Calculated properties

With DFT-LDA, we obtain for cubic BP a volume per atom of 11.3 Å³/atom. In experiments on BP (F-43m), the volume is 11.77 Å³/atom (diffraction).

With AM05, we obtain for Ba$_4$Ga$_4$Se$_{12}$Sn [P-42$_1$c] a volume per atom of 29.1 Å³/atom. Experiment gives it a volume of 28.69 Å³/atom (153 K, diffraction).

Calculations on Ni$_2$P [P-62m] with rev-vdW-DF2 yield a volume per atom of 11.1 Å³/atom. Experimentally, Ni2P (P-62m) has a volume of 11.17 Å³/atom (diffraction).

With B3LYP, we obtain for delta-YH2 [Fm-3m] a volume per atom of 11.9 Å³/atom. Measurements on it find a volume of 11.71 Å³/atom (diffraction).

With PBE+D3, we obtain for rhodochrosite (MnCO3) [R-3c] (remark: D3 may have made this false) a volume per atom of 10.2 Å³/atom. Experimentally, it has a volume of 10.29 Å³/atom (295 K, diffraction).

With MACE-MPA-0 (a learned potential that was trained on PBE), at its own relaxed structure and not DFT's, we obtain for RhSn$_2$ [I4/mcm] a volume per atom of 20.1 Å³/atom. In experiments on it, the volume is 19.37 Å³/atom (diffraction).

With BLYP, we obtain for Nb$_5$Si$_3$ [I4/mcm] a volume per atom of 16.9 Å³/atom. In the lab, it shows a volume of 16.03 Å³/atom (diffraction).

Calculations on B$_6$Na$_3$O$_{13}$V [P2$_1$2$_1$2$_1$] with r²SCAN0 yield a volume per atom of 10.4 Å³/atom. In experiments on it, the volume is 10.77 Å³/atom (273 K, diffraction).

With RPBE, we obtain for elpasolite AgBiBr$_6$Cs$_2$ a volume per atom of 41.1 Å³/atom.

With optB88-vdW, we obtain for Ni2Mo3O8 [P63mc] a volume per atom of 11.0 Å³/atom.

Calculations on AuEr [Pm-3m] with vdW-DF-cx yield a volume per atom of 21.7 Å³/atom. Measurements on it find a volume of 21.94 Å³/atom (diffraction).

With r²SCAN0, we obtain for sulvanite Cu3NbS4 [P-43m] a volume per atom of 21.1 Å³/atom. Measurements on Cu3NbS4 (P-43m) find a volume of 20.80 Å³/atom (294 K, diffraction).

Calculations on lacunar spinel AlS$_8$V$_4$ [F-43m] with r²SCAN0 yield a volume per atom of 18.7 Å³/atom.

Calculations on tetragonal BFe$_2$ [I4/mcm] with r²SCAN+D4 yield a volume per atom of 9.1 Å³/atom. In the lab, it shows a volume of 9.24 Å³/atom (diffraction).

With optB88-vdW, we obtain for zabuyelite (CLi$_2$O$_3$) [C2/c] a volume per atom of 9.7 Å³/atom. Experiment gives CLi2O3 (C2/c) a volume of 9.73 Å³/atom (diffraction).

With HSE06+D3, we obtain for antifluorite Be$_2$C a volume per atom of 6.4 Å³/atom. When Be2C (Fm-3m) is measured, the volume is 6.77 Å³/atom (diffraction).